Calculated properties

When TiNbAl4 [Amm2] is calculated with MS-PBEl, the cell volume per atom is 16.0 Å³ per atom. When BeSe [P4₂/mnm, no. 136] (-1% uniaxial strain along [001]) is calculated with r²SCAN (remark: without LO-TO splitting), the highest-frequency Γ mode without LO–TO splitting is 572 cm^-1. In experiments on BeSe (F-43m), the highest zone-centre phonon is 501 cm⁻¹ (film, Raman scattering). We ran MACE-MPA-0 (machine-learned potential) on LaIr₂Al₂ [I4/mmm, no. 139] and found that its formation energy from the elements is -0.82 eV per atom. When Ba2InPO6 [Fm-3m] (+0.75% biaxial strain in the (001) plane) is calculated with TASK, the theoretical smallest valence-to-conduction band gap at the same k-point is 2.038 eV. When W₂VSi₆ [C222, no. 21] is calculated with LAK, the DOS within ~0.2 eV of E_F is 0.252 states/eV per atom. When thortveitite-type Sc₂Ge₂O₇ [C2/m, no. 12] (+1.5% biaxial strain in the (100) plane) is calculated with HSE06, the theoretical smallest valence-to-conduction band gap at the same k-point is 6.289 eV, the energy difference ΔE with respect to the unstrained lattice is 3.678 meV atom⁻¹ and the average in-plane stress (tensile positive) is 3.139 GPa. When CaZn₂Sn [Fm3̄m, no. 225] is calculated with HSE06, the formation energy from the elements is -0.18 eV per atom. When VP2 [C2/m] (on the lattice of WP2) is calculated with HISS, the theoretical E_g is 0.00 eV. We ran HSE06 on Ta8Cd [I4/mmm] and found that its DOS within ~0.2 eV of E_F is 0.658 states/eV per atom. When ZrSnO₄ [I4̄m2, no. 119] (+0.8% biaxial strain in the (001) plane) is calculated with r²SCAN, the energy difference ΔE with respect to the unstrained lattice is 1.306 meV atom⁻¹ and the average in-plane stress (tensile positive) is 2.031 GPa. We ran GFN1-xTB (tight binding) on In4NAs3 [P3m1] (remark: without LO-TO splitting) and found that its highest-frequency Γ mode without LO–TO splitting is 426 cm^-1. When MoSnO₄ [P2₁3, no. 198] is calculated with r²SCAN (remark: doubtful: two programs disagree under PBEsol), the formation energy from the elements is -1.89 eV per atom.